DFT results

compound	space group	system	experiment	functional	calculated energy band gap [eV]
InCl (indium chloride)	Cmcm	-2.4% uniaxial deformation along [010]	-	HSE06@PBE	1.16
TaWS4	P-6m2	+3% biaxial strain in the (0001) plane	-	rev-vdW-DF2	0.00
Cs2RbF3 (cesium rubidium fluoride)	I4/mmm	under biaxial strain of +1.2% in the (110) plane	-	PBE0@PBE	7.84
layered perovskite MoSr2O4	I4/mmm	strained +2.25% in shear between [001] and [100]	unstrained MoSr2O4 (I4/mmm): band gap = 0 eV (a metal, no gap)	SCAN	0.00
Al3InB2N6	Cm	lattice fixed to that of GaAl3B2N6	-	DFT (PBE)	1.29
SrHfMo2P6	Pma2	-	-	DFT (PBE)	0.00
Mo2W2GeSi7	P4mm	(001) plane strained biaxially by +2.4%, remaining dimensions unchanged	-	r2SCAN meta-GGA	0.00
ordered Sn0.25Ge0.75	P3m1	strained +4.5% in shear between [1-100] and [0001]	-	r2SCAN meta-GGA	0.00